MACE-MPA-0 (machine-learned potential) predicts that tetragonal PtNi$_{3}$Al$_{4}$ (P4/mmm, no. 123) (+1.6% (001) biaxial strain) has a strain energy E$_{s}$ of 1.874 meV per atom and an average in-plane stress (σ$_{xx}$ + σ$_{yy}$)/2 (tensile > 0) of 1.474 GPa.
PET-OMat-S (machine-learned potential) gives tetragonal Co$_{2}$CuAl (P4/mmm, no. 123) an atomic volume of 11.4 A^3/atom.
GGA-PBEsol gives Al4SbAs3 (P-43m) a computed smallest direct gap of 0.629 eV.
GGA-PBE gives orthorhombic MgZnSiO$_{4}$ (I2$_{1}$2$_{1}$2$_{1}$, no. 24) (remark: doubtful) a direction-averaged hole mass m$_{h}$ (harmonic mean) of 3.284 mₑ.
vdW-DF-cx predicts that PdGeO2 (R-3m) (+1.2% biaxial strain in the (0001) plane) has a mean density of states in a window of roughly ±0.2 eV centred on E$_{F}$ of 0.601 states/eV per atom and an average Fermi velocity of 2.606 10⁵ m/s.
LDA predicts that monoclinic GeSi$_{2}$N$_{4}$ (Pm, no. 6) (pressure: 6 GPa) has an effective mass of electrons of 0.53 mₑ.
GFN1-xTB (tight binding) predicts that monoclinic HfGeSi$_{4}$N$_{8}$ (Pm, no. 6) (+1.2% (001) biaxial strain) has a strain energy E$_{s}$ of 2.616 meV per atom and an average in-plane stress (σ$_{xx}$ + σ$_{yy}$)/2 (tensile > 0) of 2.800 GPa.
Stillinger-Weber (force field) gives tetragonal Hg$_{3}$ZnTe$_{4}$ (P$\bar{4}$m2, no. 115) an isotropic shear modulus μ (Hill approximation) of 15.45 GPa, an isotropic Young's modulus in the Voigt–Reuss–Hill (VRH) scheme of 41.56 GPa, a second-order elastic constant C$_{11}$ of 70.07 GPa, a second-order elastic constant C$_{12}$ of 29.38 GPa, a second-order elastic constant C$_{13}$ of 36.13 GPa and a second-order elastic constant C$_{33}$ of 59.98 GPa.
Stillinger-Weber (force field) predicts that monoclinic Cd$_{3}$Zn$_{3}$STe$_{5}$ (Cm, no. 8) (-1.5% (001) biaxial strain, out-of-plane dimension fixed) has a strain energy E$_{s}$ of 5.028 meV per atom and an average in-plane stress (σ$_{xx}$ + σ$_{yy}$)/2 (tensile > 0) of -1.873 GPa.
GGA-PBE gives monoclinic PdNi$_{3}$Ge$_{2}$Si$_{2}$ (Pm, no. 6) an atomic volume of 13.7 A^3/atom.
SevenNet-0 (machine-learned potential) predicts that CaAgGaSb2 (P3m1) (-0.5% biaxial strain in the (10-10) plane) has an atomic volume of 27.7 A^3/atom.
GGA-PBE gives TaAg2 (I4/mmm) (at 9 GPa) a computed E$_{gap}$ of 0.00 eV.
r2SCAN+D3(BJ) gives B2 LiMg (Pm$\bar{3}$m, no. 221) a mean density of states in a window of roughly ±0.2 eV centred on E$_{F}$ of 0.381 states/eV per atom, an average Fermi velocity of 9.976 10⁵ m/s, an isotropic shear modulus μ (Hill approximation) of 18.85 GPa, an isotropic Young's modulus in the Voigt–Reuss–Hill (VRH) scheme of 46.13 GPa, a second-order elastic constant C$_{11}$ of 39.26 GPa and a second-order elastic constant C$_{12}$ of 22.06 GPa.
HSE06@PBE gives orthorhombic Mg$_{3}$CdN$_{2}$I$_{2}$ (Cmm2, no. 35) (ε_[010] = +1.6%, uniaxial) (remark: doubtful: the step to a band edge, which was taken from another method's bands, may not hold here) a computed E$_{gap}$ of 1.62 eV.
LDA predicts that GeSi11 (Pmm2) has a formation energy per atom of 0.00 eV/atom.
LAK predicts that K2HfMoS6 (P4/mmm) (at 6 GPa) has an atomic volume of 22.1 A^3/atom.
GGA-PBEsol gives orthorhombic GeSiO$_{4}$ (Cmmm, no. 65) (fixed SnSiO$_{4}$ cell) (remark: doubtful) an average electronic part of the relative permittivity of 4.658.
GGA-PBE predicts that rock-salt NbC (Fm$\bar{3}$m, no. 225) has a K$_{0}$ of 304 GPa. When it is measured, the bulk modulus is 281 GPa (powder, synchrotron X-ray diffraction in a diamond anvil cell to 38 GPa).
r2SCAN+rVV10 predicts that orthorhombic MgCo$_{2}$O$_{4}$ (Pmmn, no. 59) has an effective mass of electrons of 1.13 mₑ.
HSE06@PBE gives Ag2CdHgAs2S6 (P1) a computed smallest direct gap of 2.417 eV.
GGA-PBE gives monoclinic TiSi$_{2}$O$_{6}$ (C2, no. 5) a lattice parameter a of 9.473 angstrom, a unit-cell edge length b of 5.050 angstrom, a unit cell dimension c of 5.764 angstrom, a mass density of 2.410 g/cm³, an average nearest-neighbor distance of 1.653 angstrom and a lattice parameter β (conventional cell) of 91.17 °.
rev-vdW-DF2 gives WMo3O12 (Pm) (+1.5% shear strain between [010] and [100]) an effective mass of electrons of 0.89 mₑ.
GGA-PBEsol gives rhombohedral Ti$_{3}$V$_{2}$N$_{5}$ (R$\bar{3}$m, no. 166) (ε_[0001] = +2%, uniaxial) a uniaxial tensile stress (negative in compression) of 8.217 GPa.
PET-OMat-S (machine-learned potential) predicts that orthorhombic Ti$_{2}$PdSi$_{3}$ (C222, no. 21) has an atomic volume of 14.7 A^3/atom.